Task: estimate the r2SCAN result for rhombohedral TiTa(PO4)3 (space group R3c).
Answer: K/G 2.14, longitudinal sound velocity v_L 6.75 km s⁻¹, shear sound velocity 3.62 km s⁻¹, average elastic wave velocity v_m 4.05 km s⁻¹, Debye temperature T_D 501 K and κ_min 1.3 W/mK

Task: estimate the r2SCAN result for Y2MgAg5 (space group I4/mmm) (remark: metallic, and in good metals electrons carry most of the heat).
Answer: K/G 2.97, longitudinal sound velocity v_L 3.86 km s⁻¹, shear sound velocity 1.86 km s⁻¹, average elastic wave velocity v_m 2.09 km s⁻¹, Debye temperature T_D 226 K and κ_min 0.56 W/mK

Task: estimate the r²SCAN+U+rVV10 result for monoclinic CrF4 (space group C2/c).
Answer: K/G 1.17, longitudinal sound velocity v_L 3.93 km s⁻¹, shear sound velocity 2.49 km s⁻¹, average elastic wave velocity v_m 2.74 km s⁻¹, Debye temperature T_D 359 K and κ_min 0.96 W/mK

Task: estimate the r²SCAN+rVV10 result for (C6H8N4)Cl2 (space group C2/m).
Answer: K/G 2.74, longitudinal sound velocity v_L 3.84 km s⁻¹, shear sound velocity 1.90 km s⁻¹, average elastic wave velocity v_m 2.13 km s⁻¹, Debye temperature T_D 286 K and κ_min 0.86 W/mK

Task: estimate the r²SCAN+rVV10 result for RbPSe3 (space group P3121).
Answer: K/G 2.27, longitudinal sound velocity v_L 2.66 km s⁻¹, shear sound velocity 1.40 km s⁻¹, average elastic wave velocity v_m 1.56 km s⁻¹, Debye temperature T_D 150 K and κ_min 0.32 W/mK

Task: estimate the r²SCAN+rVV10 result for Sr2InBi4 (space group I4/mmm) (remark: metallic, and in good metals electrons carry most of the heat).
Answer: K/G 1.95, longitudinal sound velocity v_L 2.95 km s⁻¹, shear sound velocity 1.63 km s⁻¹, average elastic wave velocity v_m 1.81 km s⁻¹, Debye temperature T_D 167 K and κ_min 0.33 W/mK

Q: What does r2SCAN give for wadeite (K2ZrSi3O9)?
A: The K/G is 1.67, the longitudinal sound velocity v_L is 6.31 km s⁻¹, the shear sound velocity is 3.64 km s⁻¹, the average elastic wave velocity v_m is 4.04 km s⁻¹, the Debye temperature T_D is 497 K and the κ_min is 1.3 W/mK.

Task: estimate the r2SCAN result for hexagonal Zr6Ti4Al3Sb3 (space group P-62m) (remark: metallic, and in good metals electrons carry most of the heat).
Answer: K/G 1.75, longitudinal sound velocity v_L 5.78 km s⁻¹, shear sound velocity 3.29 km s⁻¹, average elastic wave velocity v_m 3.66 km s⁻¹, Debye temperature T_D 402 K and κ_min 0.94 W/mK

Task: estimate the r2SCAN result for tetragonal LaAlSn2 (space group P4/mmm) (remark: metallic, and in good metals electrons carry most of the heat).
Answer: K/G 1.81, longitudinal sound velocity v_L 4.03 km s⁻¹, shear sound velocity 2.28 km s⁻¹, average elastic wave velocity v_m 2.53 km s⁻¹, Debye temperature T_D 255 K and κ_min 0.55 W/mK

Q: What does r2SCAN give for monoclinic La2MnTiS6 (space group P21/c)?
A: The K/G is 2.16, the longitudinal sound velocity v_L is 5.33 km s⁻¹, the shear sound velocity is 2.85 km s⁻¹, the average elastic wave velocity v_m is 3.18 km s⁻¹, the Debye temperature T_D is 341 K and the κ_min is 0.79 W/mK.

Task: estimate the r²SCAN+rVV10 result for monoclinic C10H10Br4MnN2 (space group C2/c).
Answer: K/G 2.85, longitudinal sound velocity v_L 3.66 km s⁻¹, shear sound velocity 1.79 km s⁻¹, average elastic wave velocity v_m 2.01 km s⁻¹, Debye temperature T_D 260 K and κ_min 0.76 W/mK

Q: What does r2SCAN give for orthorhombic BaSi2?
A: The K/G is 1.65, the longitudinal sound velocity v_L is 4.11 km s⁻¹, the shear sound velocity is 2.38 km s⁻¹, the average elastic wave velocity v_m is 2.64 km s⁻¹, the Debye temperature T_D is 255 K and the κ_min is 0.52 W/mK.
When it is measured, the longitudinal speed of sound is 4.1 km/s (measured sound velocity) and the Debye temperature is 260 K.